Calculated properties

Task: estimate the r2SCAN+SOC result for Zn<sub>4</sub>SSe<sub>2</sub>Te [R3m].
Answer: computed electronic band gap 0.0 eV

Q: What does HSE06 hybrid DFT give for strontium disulfide (SrS<sub>2</sub>) [Immm]?
A: The computed electronic band gap is 1.7 eV.
In experiments on SrS2 (C2/c), the band gap is 2.47 eV (nanostructure, diffuse reflectance).

Q: What does EV93 give for TlAlPAs [P3m1]?
A: The computed electronic band gap is 0.2 eV.

Q: What does HSE06 hybrid DFT give for Cu<sub>2</sub>ZnSnS<sub>3</sub>Se [P1] (under uniaxial strain of +2% in the [010] direction)?
A: The computed electronic band gap is 1.2 eV.

Q: What does SCAN0 give for zinc-blende boron phosphide [F-43m] (under uniaxial strain of -0.8% in the [001] direction)?
A: The computed electronic band gap is 2.7 eV.
Experiment gives unstrained BP (adamantine, F-43m) a band gap of 2.0 eV (300 K).

Task: estimate the GAM result for RhAlCu6 [P4/mmm].
Answer: computed electronic band gap 0.0 eV

Task: estimate the HSE12s result for DyIrSi<sub>3</sub> [I4mm].
Answer: computed electronic band gap 0.0 eV

Task: estimate the DFT-LDA result for Mg<sub>3</sub>NiO<sub>4</sub> [Pm-3m] (under uniaxial strain of -3% in the [110] direction).
Answer: computed electronic band gap 0.5 eV

Q: What does HSE06 hybrid DFT give for Sc<sub>2</sub>CuRh<sub>3</sub>Si<sub>4</sub> [C222]?
A: The computed electronic band gap is 0.0 eV.

Task: estimate the HSEsol result for MgLaCu<sub>2</sub>P<sub>2</sub> [P-3m1].
Answer: computed electronic band gap 0.0 eV

Q: What does AM05 give for Cs<sub>5</sub>HF<sub>4</sub> [C2/m]?
A: The computed electronic band gap is 3.6 eV.

Task: estimate the r2SCAN-L result for rhodium metal (Rh) [R-3m].
Answer: computed electronic band gap 0.0 eV
Experimentally, Rh (Fm-3m) has a band gap of 0 eV (a metal, no gap).

Q: What does HSE06 hybrid DFT give for PbMgSSe [P6<sub>3</sub>mc] (under 1 GPa)?
A: The computed electronic band gap is 1.9 eV.

Task: estimate the HSE06 hybrid DFT result for Ga<sub>3</sub>PAs<sub>2</sub> [Imm2].
Answer: computed electronic band gap 1.8 eV

Task: estimate the DFT-LDA result for Rb<sub>4</sub>AuCl<sub>3</sub> [Pm-3m].
Answer: computed electronic band gap 3.4 eV

Task: estimate the HSE06 hybrid DFT result for TiWO<sub>5</sub> [Amm2] (remark: doubtful).
Answer: computed electronic band gap 0.8 eV